DFT results

At the hybrid DFT (HSE06) level, Cs2ThBr6 (space group Fm-3m) shows a ΔEf of -2.07 eV/atom. In experiments on unstrained SnS (Pnma), the volume is 24.19 Å³/atom (diffraction). At the DFT (r2SCAN) level, β-tin(II) sulfide (space group Cmcm) ((010)-plane biaxial strain: -2%) shows an atomic volume of 24.0 Å³ per atom. According to SevenNet-l3i5 (machine-learned potential), Co2PtAl3 (space group P4/mmm) has an atomic volume of 12.6 Å³ per atom. According to r²SCAN+SOC, Ba5Sr3Ca2Zn2 (space group Imm2) has an average DOS within approximately ±0.4 eV of the Fermi level of 1.194 states/eV per atom. At the DFT (r2SCAN) level, Mg2CdZnTe4 (space group I-42m) ((001)-plane biaxial strain: +1%) shows an atomic volume of 33.0 Å³ per atom. At the optB88-vdW level, V3Cr3Ge2 (space group R32) ((0001)-plane biaxial strain: +1.6%) shows a calculated band gap of 0.00 eV. At the DFT (r2SCAN) level, cubic double perovskite Ba2ScTaO6 shows a ΔEf of -3.54 eV/atom. According to DFT (r2SCAN), MoMn2Al5 (space group I4/mmm) has an average DOS within approximately ±0.2 eV of the Fermi level of 0.438 states/eV per atom, a spin polarisation near the Fermi level of 18.77 % and a largest single-site spin moment (m_max) of 2.774 μ_B. According to SevenNet-l3i5 (machine-learned potential), CoTi3Cu4 (space group P4mm) (+5.4% shear strain between [110] and [001]) has an E_strain of 7.361 meV/atom and a shear component of the stress tensor of 3.313 GPa. When ZnS (zincblende, F-43m) is measured, the refractive index is 2.3. According to hybrid DFT (HSE06), 4H-ZnS (space group P63mc) has an onset of the high-absorption region (α ≥ 10/μm) of 4.790 eV, an optical reflectance for 589 nm light of 15.45 %, an index of refraction at 589 nm of 2.296, an absorption index k at 589 nm of 0.000, an index of refraction at 193 nm of 2.998 and an absorption index k at 193 nm of 1.158. At the DFT-PBEsol level, Au6InSn2 (space group C2/m) (+1.5% shear deformation between [100] and [010]) shows a calculated band gap of 0.00 eV. According to DFT (r2SCAN), Cd6S5Te (space group R3) ([1-100] axis strained uniaxially by +1%) has a harmonic mean of the directional hole effective masses of 0.420 m_e, an E_strain of 0.327 meV/atom and a σ (uniaxial, tension positive) of 0.457 GPa.